First-principles data

With evGW0, we obtain for Pb5S2I6 (C2/m) (on the r2SCAN+rVV10 structure) a calculated E_g^dir of 2.88 eV. In experiments on it, the optical gap is 2.0 eV (single crystal, 298 K, approximate value, reflectance).
Calculations on 2H-SnS2 (P-3m1) (on the r2SCAN+rVV10 structure) with PBE0 yield a calculated E_g^dir of 3.44 eV. Measurements on it find a smallest direct gap of 2.88 eV (optical measurement).
With r2SCAN0, we obtain for CaC2-type KO2 a calculated E_g^dir of 3.87 eV.
With B3LYP, we obtain for demicheleite-(I) (BiSI) (remark: it relaxed far from the starting structure) a calculated E_g^dir of 3.11 eV. In the lab, BiSI (Pnma) shows a smallest direct gap of 1.63 eV (room-temperature photoluminescence peak).
With r²SCAN, we obtain for Ba3Zr2S7 (P42/mnm) a calculated E_g^dir of 1.21 eV. Experimentally, it has a band gap of 1.28 eV (single crystal, 295 K, photoluminescence peak).
Calculations on Ti6Na2O13 (C2/m) with HSE06+D3 yield a calculated E_g^dir of 4.77 eV. When it is measured, the band gap is 3.5 eV (powder).
With DD-r2SCANH with spin-orbit coupling, we obtain for alpha-Cs3Sb2Cl9 (P321) (after r2SCAN+rVV10 structural relaxation) a calculated E_g^dir of 3.76 eV. Experiment gives Cs3Sb2Cl9 (orthorhombic beta phase, Pnma) an optical gap of 2.98 eV (UV-vis diffuse reflectance).
Calculations on CdSiP2 (I-42d) with r2SCANh yield a calculated E_g^dir of 2.07 eV. Measurements on it find a smallest direct gap of 2.71 eV (chalcopyrite, 90 K, thermoreflectance).